First-principles data

formula	space group	system	functional	remark	highest Γ-point phonon frequency [cm⁻¹]	lab value
PtCo3Ge2Si2	Amm2, #38	-	MACE-MPA-0 (machine-learned potential)	without LO-TO splitting	309	-
CdHgTe2	P3m1, #156	+1.5% biaxial strain parallel to (0001)	PET-MAD-S 1.6+D3(BJ) (machine-learned potential)	without LO-TO splitting	144	-
beta-tin elemental silicon	-	-1.2% [110] uniaxial strain	PET-OMAD-S (machine-learned potential)	without LO-TO splitting	351	unstrained Si (Fd-3m): highest zone-centre phonon = 520.9 cm⁻¹ (Raman)
aluminium antimonide	F-43m, #216	-	LDA	without LO-TO splitting	316	highest zone-centre phonon = 319 cm⁻¹ (infrared reststrahlen reflectivity)
Ti5Mo2C3N4	Cm	-	MACE-MPA-0 (machine-learned potential)	without LO-TO splitting	637	-
AgBr	Fm-3m	on the lattice of AgCl	LDA	without LO-TO splitting	144	unstrained AgBr (Fm-3m): highest zone-centre phonon = 85 cm⁻¹ (25 K, far-infrared reflection)
stannic oxide	P4_2/mnm, #136	at the lattice parameters of PbO2	PBE	without LO-TO splitting	536	unstrained SnO2 (rutile, P42/mnm): highest zone-centre phonon = 776 cm⁻¹ (B2g Raman)
Zr3Sn	Fm-3m, #225	uniaxially strained by +4.5% along [111], zero transverse strain	SevenNet-0 (machine-learned potential)	without LO-TO splitting	139	-
CdZnTe2	P-4m2, #115	-	PBE	without LO-TO splitting	164	-
W6NiZn	Pm-3	-	PET-OMat-S (machine-learned potential)	without LO-TO splitting	245	-
aragonite-type strontium carbonate	-	-	PBEsol	without LO-TO splitting	1541	highest zone-centre phonon = 1546 cm⁻¹ (298 K, Raman spectroscopy)
AuTlTe2	I-4m2, #119	-0.75% biaxial strain parallel to (001)	r²SCAN	without LO-TO splitting	129	-
NiCu3	I4/mmm, #139	-	PBE	without LO-TO splitting	254	-
gamma-SnF2	P41212	-	PBEsol	without LO-TO splitting	413	-
Hf2Nb2Si3Ge	Pm, #6	-	SevenNet-l3i5 (machine-learned potential)	without LO-TO splitting	418	-
Zn2SSe	P3m1, #156	+1% biaxial strain parallel to (0001)	PBE	without LO-TO splitting	282	-